First-principles data

compound & symmetry & system & theory & remark & result & experiment \\
\hline
NiSi2 & P-3m1 & - & DFT (PBE) & - & average volume per atom 13 Å^3/atom & NiSi2 (Fm-3m): volume = 13.17 Å³/atom (diffraction) \\
Mn$_{3}$Fe$_{3}$Sn$_{2}$ & P$\bar{6}$m2, hexagonal & (0001) in-plane biaxial strain of +1.5% & MACE-MPA-0 (machine-learned potential) & - & energy difference ΔE with respect to the unstrained lattice 3.759 meV/atom; average of the two in-plane principal stresses (tension taken as positive) 2.678 GPa & - \\
HfZrTi$_{2}$O$_{8}$ & Pm, monoclinic & [100]–[010] shear strain: +3% & DFT (PBE) & - & calculated lowest direct bandgap 3.442 eV & - \\
CaFCl & P6$_{3}$/mmc, hexagonal & - & r2SCAN meta-GGA & without LO-TO splitting & highest-frequency Γ mode without LO–TO splitting 350 1/cm & - \\
wurtzite BN & - & +3% strain applied along the [11$\bar{2}$0] axis & non-SCC DFTB (tight binding) & - & energy difference ΔE with respect to the unstrained lattice 10.97 meV/atom; axial stress under uniaxial loading (tensile positive) 17.55 GPa & - \\
InGa$_{3}$N$_{2}$As$_{2}$ & Amm2, orthorhombic & - & PET-OMat-S (machine-learned potential) & - & frequency of the lowest Γ-point optical mode (negative values denote imaginary frequencies) 63.01 1/cm & - \\
HfTi$_{3}$O$_{8}$ & Cm, monoclinic & P = 10 GPa & GFN1-xTB (tight binding) & doubtful & average volume per atom 10 Å^3/atom & - \\
cubic AlP & - & [110]–[001] shear strain: +3.38% & DFT (PBE) & - & calculated lowest direct bandgap 3.017 eV & unstrained AlP (zincblende, F-43m): smallest direct gap = 3.63 eV (4 K, optical) \\
brookite (TiO$_{2}$) & - & - & DFT (PBE) & - & average volume per atom 11 Å^3/atom & volume = 10.72 Å³/atom (diffraction) \\
Cr$_{3}$TaNb$_{2}$C$_{6}$ & P$\bar{6}$, hexagonal & - & DFT (PBEsol) & - & average volume per atom 11 Å^3/atom & - \\
HgZnSiSe4 & I-4 & - & MS2 & doubtful: it includes the strain energy of another functional's geometry & enthalpy of formation -0.4 eV atom⁻¹ & - \\
Fe$_{2}$SSe & P2$_{1}$/m, monoclinic & - & DFT (PBEsol) & - & density of states N(E) averaged over approximately E$_{F}$ ± 0.4 eV 0.991 states/eV per atom; max. atomic spin moment m$_{s}$ 1.736 μ_B & - \\
Na3Co4Si4 & I-43m & - & DFT (PBE) & - & enthalpy of formation -0.2 eV atom⁻¹ & - \\
TaNbSe$_{5}$ & Cm, monoclinic & - & DFT (PBEsol) & - & theoretical density 5.613 g/cm³; average nearest-neighbor distance 2.405 Å; lattice parameter along the a axis 15.17 Å; b lattice parameter 4.997 Å; cell length c 5.219 Å; β angle of the conventional unit cell 90.36 degrees & - \\
SeS$_{2}$ & C2, monoclinic & C2 chemical order, 33% hetero-pairs & HSEsol & doubtful: it includes the strain energy of another functional's geometry & total energy with respect to the C2 configuration with 67% unlike-atom pairs -12.06 meV/atom & - \\
MgMn$_{2}$Se$_{3}$ & Cmcm, orthorhombic & (001) in-plane biaxial strain of +3% & PET-OMat-S (machine-learned potential) & - & average volume per atom 21 Å^3/atom & - \\
Sn3Si5 & R3m & +2% biaxial strain in the (0001) plane & PET-OMat-S (machine-learned potential) & - & average volume per atom 27 Å^3/atom & - \\
FeMnSbO$_{6}$ & P4$_{2}$nm, tetragonal & - & PBE+U & - & lattice parameter along the a axis 4.624 Å; cell length c 9.173 Å & - \\
Ru$_{2}$GeSi & P2$_{1}$, monoclinic & (001) biaxial strain, ε$_{∥}$ = +1.5%, ε$_{⊥}$ = 0 & PET-OMat-S (machine-learned potential) & - & frequency of the lowest Γ-point optical mode (negative values denote imaginary frequencies) 116.3 1/cm & - \\
CuSbSe$_{2}$ & R3m, rhombohedral & - & MACE-MPA-0 (machine-learned potential) & - & average volume per atom 27 Å^3/atom & - \\
BeCd$_{4}$Se$_{2}$Te$_{3}$ & Cm, monoclinic & - & HSE06@PBE & - & calculated band gap E$_{g}$ 1.3 eV & - \\
zinc-blende AlAs & - & -1.2% strain applied along the [001] axis & PBE+D3(BJ) & - & calculated band gap E$_{g}$ 1.5 eV & unstrained AlAs (F-43m): band gap = 2.2 eV (0 K) \\
diamond cubic Sn & - & - & MACE-MPA-0 (machine-learned potential) & - & average volume per atom 36 Å^3/atom & volume = 34.19 Å³/atom (diffraction) \\
HfNbN$_{2}$ & Imma, orthorhombic & P = 10 GPa & r2SCAN meta-GGA & - & density of states N(E) averaged over approximately E$_{F}$ ± 0.4 eV 0.351 states/eV per atom & - \\
Mn$_{2}$NiPd & P4/mmm, tetragonal & - & LDA (VWN) & - & calculated band gap E$_{g}$ 0.0 eV & - \\
Ge$_{2}$PBr & - & atomically thin sheet, isotropic in-plane strain of +1% & DFT (PBEsol) & - & average nearest-neighbor distance 2.481 Å; thickness excluding van der Waals radii 8.417 Å; shortest Br nearest-neighbour distance 2.661 Å; maximum first-shell bond length around bromine 2.661 Å & - \\
Bi$_{2}$InGaO$_{6}$ & R3, rhombohedral & - & DFT (PBEsol) & - & electron effective mass m* 0.45 m₀ & - \\
Ti$_{2}$PdNiSi$_{4}$ & Pm, monoclinic & - & revPBE & doubtful & density of states N(E) averaged over approximately E$_{F}$ ± 0.2 eV 0.322 states/eV per atom & - \\
SnGeSi$_{2}$O$_{8}$ & Imm2, orthorhombic & P = 5 GPa & DFT (PBEsol) & - & hole conductivity effective mass (directional harmonic mean) 1.285 m₀ & - \\
NdIr$_{3}$B$_{2}$ & P6/mmm, hexagonal & -2.4% strain applied along the [11$\bar{2}$0] axis & DFT (PBEsol) & doubtful: the cell may not be fully relaxed & average volume per atom 13 Å^3/atom & - \\
rock-salt NaCl & - & - & DFT (PBEsol) & - & theoretical density 2.200 g/cm³; average nearest-neighbor distance 2.804 Å; lattice parameter along the a axis 5.609 Å; mean distance d$_{avg}$ of the 6 nearest atoms from the Na site 2.804 Å & density = 2.164 g/cm³ (from X-ray lattice constant), a = 5.64 Å (halite) \\
In$_{2}$Ga$_{2}$AlAs$_{5}$ & Imm2, orthorhombic & (001) in-plane biaxial strain of +1.2% & DFT (PBEsol) & - & calculated band gap E$_{g}$ 0.2 eV & - \\